Computed values

WNi (Cmcm) by LDA → cell volume per atom 12.7 Å3/atom
SnScBa (P4/nmm, tetragonal) by SevenNet-l3i5 (machine-learned potential) (remark: doubtful: it relaxed to a cell whose proportions differ from the given one's by over 8%) → B0 26 GPa
Si5CGe4 (I-4m2), +1.2% shear strain between [110] and [001] by PET-OMAD-S (machine-learned potential) → strain energy Es 0.490 meV atom⁻¹, shear stress 0.739 GPa
Ga3InTe3Se (P3m1, trigonal), +1.5% biaxial strain in the (0001) plane by rVV10 → cell volume per atom 32.1 Å3/atom
NbTi5C6 (P-3m1) by GFN1-xTB (tight binding) → elastic stiffness constant C44 161.1 GPa, Poisson's ratio from the Hill-averaged bulk and shear moduli 0.264, vL (polycrystal) 8.838 km/s, isotropic aggregate VS 5.007 km/s, elastic-constant Debye temperature TD 787.2 K
Ru4NbTa3 (Imm2, orthorhombic) by PET-OMAD-S (machine-learned potential) → isotropic aggregate VS 2.123 km/s, elastic-constant Debye temperature TD 286.7 K
HgO (R3m) by BEEF-vdW (remark: doubtful: it relaxed to a cell whose proportions differ from the given one's by over 8%) → E_f -0.14 eV/atom; vs measured: HgO (red, Pnma): formation enthalpy -90.8 kJ/mol (298.15 K)
RhTi2C (P6_3/mmc, hexagonal) by MACE-MPA-0 (machine-learned potential) → Voigt–Reuss–Hill shear modulus 66.34 GPa, Hill-averaged Young's modulus 177.3 GPa, elastic stiffness constant C11 288.5 GPa, elastic stiffness constant C12 115.0 GPa, elastic stiffness constant C13 121.6 GPa, elastic stiffness constant C33 334.9 GPa
ZrNbN (P4/nmm, tetragonal) by AM05 → cell volume per atom 14.4 Å3/atom
HfTiS2Se2 (P1) by rVV10 (remark: doubtful: the gap is so narrow that the bands may be crossed or inverted) → calculated energy band gap 0.10 eV
Al2PAs (R3m, rhombohedral) by LDA → E_f -0.55 eV/atom
Zr2Ti2GeSi (P4mm), +2% biaxial strain in the (001) plane, other dimensions held by HSE06 → lowest optical phonon frequency at Γ (imaginary shown as negative) 126.8 cm^-1
Hf2Nb2CN2 (Imm2) by PBEsol → cell volume per atom 12.6 Å3/atom
TaTi3C2 (P-3m1) by MACE-MPA-0 (machine-learned potential) → E_f -0.67 eV/atom
Sc2S3 (C2/c) by r2SCAN → cell volume per atom 21.3 Å3/atom
SrOs2O6 (P-31m) by PBEsol → cell volume per atom 13.9 Å3/atom
rock-salt ScN (Fm-3m, cubic) by MN12-L → density of states within about 0.4 eV of the Fermi energy 0.012 states/eV per atom
Ta2Se3 (P2_1/m, monoclinic), -1% biaxial strain in the (010) plane by r2SCAN (remark: without LO-TO splitting) → top zone-centre optical mode 283 cm^-1
CdAs2 (I4_122, tetragonal), -3% biaxial strain in the (001) plane, other dimensions held by PBEsol → average distance from each atom to its closest neighbor 2.510 angstrom, minimum distance from As to its nearest neighbors 2.446 angstrom, maximum first-shell As–neighbour separation r_max 2.639 angstrom
NiAs-type BaO (P63/mmc), -1% biaxial strain in the (10-10) plane by r2SCAN (remark: without LO-TO splitting) → top zone-centre optical mode 438 cm^-1; vs measured: unstrained BaO (Fm-3m): highest zone-centre phonon 146 cm⁻¹ (infrared TO mode)
beta-HgS (F-43m, cubic), -1% uniaxial strain along [001] by PET-MAD-S 1.6+D3(BJ) (machine-learned potential) → lowest optical phonon frequency at Γ (imaginary shown as negative) 154.9 cm^-1
TaGeSe2 (P-6m2) by PBEsol → cell volume per atom 21.4 Å3/atom
CaS (P6_3/mmc, hexagonal), +0.5% uniaxial strain along [11-20] by r2SCAN → strain energy Es 0.141 meV atom⁻¹, σ_uniaxial (tensile > 0) 0.464 GPa
ZnCd2MgTe4 (Pmm2, orthorhombic) by r2SCAN (remark: without LO-TO splitting) → top zone-centre optical mode 251 cm^-1
HfRhPdAg (Pmmm) by optPBE-vdW (remark: without LO-TO splitting) → top zone-centre optical mode 206 cm^-1
CoInCu2Se4 (I-42m, tetragonal) by HSE06 → cell volume per atom 23.1 Å3/atom
Rb2SBr6 (Fm-3m, cubic) by PET-OMat-S (machine-learned potential) → cell volume per atom 34.3 Å3/atom
AlTiCo10 (Imm2, orthorhombic) by r2SCAN (remark: doubtful) → avg. distance from Ti to its 12 NNs 2.552 angstrom
Mg2YSi2 (P4/mmm), +0.8% biaxial strain in the (001) plane by HSE06 (remark: without LO-TO splitting) → top zone-centre optical mode 482 cm^-1
RhY2Ge (Amm2, orthorhombic), on the lattice of Y2AuGe by PBEsol+DMFT → calculated energy band gap 0.00 eV
Al2ZnV (I-4m2, tetragonal) by r2SCAN → lowest optical phonon frequency at Γ (imaginary shown as negative) 182.3 cm^-1
NbMo2AlC2 (P63/mmc) by WC → calculated energy band gap 0.00 eV